Compound & Symmetry & Case & expt. & Theory & Remark & Result \\
\hline
L12 VPt3 & - & - & VPt3 (phase not stated): ordered moment = 1 μB (for V, 1.7 K, atomically ordered) & r2SCAN & - & average DOS within approximately ±0.2 eV of the Fermi level 0.899 states/eV per atom; Fermi velocity averaged over the Fermi surface 3.167 10⁵ m/s; spin polarization near the Fermi level 60.70 %; largest single-site spin moment (m_max) 1.613 Bohr magnetons \\
orthorhombic HfSn & Pnma, no. 62 & - & - & PBEsol & doubtful & average DOS within approximately ±0.2 eV of the Fermi level 0.241 states/eV per atom \\
orthorhombic ordered PdGe0.5Si0.5 & Pmn21, no. 31 & - & - & RPBE & - & average DOS within approximately ±0.2 eV of the Fermi level 0.311 states/eV per atom \\
C11b TaNi2 & - & +2.25% (100) biaxial strain & - & PW91 & - & average DOS within approximately ±0.2 eV of the Fermi level 0.491 states/eV per atom; Fermi velocity averaged over the Fermi surface 3.833 10⁵ m/s \\
cubic PtGe (platinum monogermanide) & F-43m, no. 216 & cell parameters taken from SnGe & - & PBE & - & average DOS within approximately ±0.2 eV of the Fermi level 0.578 states/eV per atom; Fermi velocity averaged over the Fermi surface 6.828 10⁵ m/s \\
trigonal CuGaO2 (copper(I) gallium oxide) & P3m1, no. 156 & - & - & r2SCAN & - & average DOS within approximately ±0.2 eV of the Fermi level 0.331 states/eV per atom; Fermi velocity averaged over the Fermi surface 1.538 10⁵ m/s; spin polarization near the Fermi level -51.88 %; largest single-site spin moment (m_max) 0.153 Bohr magnetons \\
tetragonal Sr2TiNbO6 & P4/mmm, no. 123 & -2.4% (110) biaxial strain & - & PBEsol & - & average DOS within approximately ±0.2 eV of the Fermi level 0.183 states/eV per atom; energy relative to the unstrained structure 16.67 meV per atom; ⟨σ∥⟩ (tension positive) -9.104 GPa \\
alpha-Sr2CrO4 & - & - & - & vdW-DF-cx & - & average DOS within approximately ±0.2 eV of the Fermi level 0.371 states/eV per atom; spin polarization near the Fermi level 89.70 %; largest single-site spin moment (m_max) 1.733 Bohr magnetons \\
trigonal NiFe2 & P-3m1, no. 164 & - & - & PBEsol & - & average DOS within approximately ±0.2 eV of the Fermi level 1.026 states/eV per atom; Fermi velocity averaged over the Fermi surface 2.866 10⁵ m/s; spin polarization near the Fermi level -38.40 %; largest single-site spin moment (m_max) 2.444 Bohr magnetons \\
orthorhombic Ti3CoPd2Ge3 & Amm2, no. 38 & strained +1.5% in shear between [010] and [001] & - & PBE & - & average DOS within approximately ±0.2 eV of the Fermi level 0.778 states/eV per atom; energy relative to the unstrained structure 0.753 meV per atom; shear stress component 1.063 GPa \\
Ti2MnRu & P4/mmm & - & - & PBE & - & average DOS within approximately ±0.2 eV of the Fermi level 0.627 states/eV per atom; Fermi velocity averaged over the Fermi surface 4.169 10⁵ m/s; spin polarization near the Fermi level -43.62 %; arithmetic mean of the Voigt and Reuss shear moduli 86.24 GPa; VRH-averaged elastic modulus E 224.8 GPa; elastic modulus C11 351.7 GPa \\
cubic W (wolfram) & Im-3m, no. 229 & -3% (001) biaxial strain & - & rVV10 & - & average DOS within approximately ±0.2 eV of the Fermi level 0.472 states/eV per atom; Fermi velocity averaged over the Fermi surface 8.026 10⁵ m/s; energy relative to the unstrained structure 52.39 meV per atom; ⟨σ∥⟩ (tension positive) -17.93 GPa \\
tetragonal ordered Mn3Ge0.5Si0.5 & P4/mmm, no. 123 & cell parameters taken from Ru6GeSi & - & RPBE & - & average DOS within approximately ±0.2 eV of the Fermi level 0.875 states/eV per atom; spin polarization near the Fermi level -40.50 %; largest single-site spin moment (m_max) 3.109 Bohr magnetons \\
Nb5CN4 & R-3m & - & - & r2SCAN & - & average DOS within approximately ±0.2 eV of the Fermi level 0.398 states/eV per atom \\
Sr2CdAlBi4 & I-4m2 & -1.5% biaxial strain in the (001) plane & - & TPSS & - & average DOS within approximately ±0.2 eV of the Fermi level 0.236 states/eV per atom \\
monoclinic TaMoCo3Ni3 & Pm, no. 6 & -2.25% equibiaxial strain in (001), other strain components zero & - & PBE & - & average DOS within approximately ±0.2 eV of the Fermi level 0.629 states/eV per atom; energy relative to the unstrained structure 23.22 meV per atom; ⟨σ∥⟩ (tension positive) -14.47 GPa \\
trigonal ordered Sn0.5Si1.5GeC & P3m1, no. 156 & - & - & r2SCAN & - & average DOS within approximately ±0.2 eV of the Fermi level 0.200 states/eV per atom \\
rhombohedral CoNiO2 & R-3m, no. 166 & - & - & PBE & - & average DOS within approximately ±0.2 eV of the Fermi level 0.582 states/eV per atom; Fermi velocity averaged over the Fermi surface 1.476 10⁵ m/s; spin polarization near the Fermi level -99.93 %; largest single-site spin moment (m_max) 2.339 Bohr magnetons \\
orthorhombic RuB2 (ruthenium diboride) & Pmmn, no. 59 & +2.4% equibiaxial strain in (001), other strain components zero & - & PBEsol & - & average DOS within approximately ±0.2 eV of the Fermi level 0.217 states/eV per atom; energy relative to the unstrained structure 21.06 meV per atom; ⟨σ∥⟩ (tension positive) 15.09 GPa \\
elemental bismuth-V & - & - & - & SCAN & - & average DOS within approximately ±0.2 eV of the Fermi level 0.621 states/eV per atom; Fermi velocity averaged over the Fermi surface 14.06 10⁵ m/s \\
WNbS3Se & - & free-standing 2D crystal & - & rev-vdW-DF2 & - & average DOS within approximately ±0.2 eV of the Fermi level 0.551 states/eV per atom \\
L10 iron platinum & - & - & ordered moment = 2.8 μB (for Fe, by neutron diffraction, on a bulk sample) & LDA & - & average DOS within approximately ±0.2 eV of the Fermi level 0.709 states/eV per atom; Fermi velocity averaged over the Fermi surface 4.651 10⁵ m/s; spin polarization near the Fermi level -36.04 %; largest single-site spin moment (m_max) 2.846 Bohr magnetons \\
orthorhombic YHf2Ta & Pmm2, no. 25 & -2.4% (001) biaxial strain & - & SCAN & - & average DOS within approximately ±0.2 eV of the Fermi level 0.987 states/eV per atom \\
full-Heusler Co2MnGa & - & uniaxial strain ε = +0.75% along [110] & unstrained Co2MnGa (L21, Fm-3m): ordered moment = 3 μB (for Mn) & PBE & - & average DOS within approximately ±0.2 eV of the Fermi level 0.593 states/eV per atom; Fermi velocity averaged over the Fermi surface 1.925 10⁵ m/s; spin polarization near the Fermi level 67.18 %; largest single-site spin moment (m_max) 2.748 Bohr magnetons; energy relative to the unstrained structure 0.441 meV per atom; uniaxial stress (tension positive) 1.669 GPa \\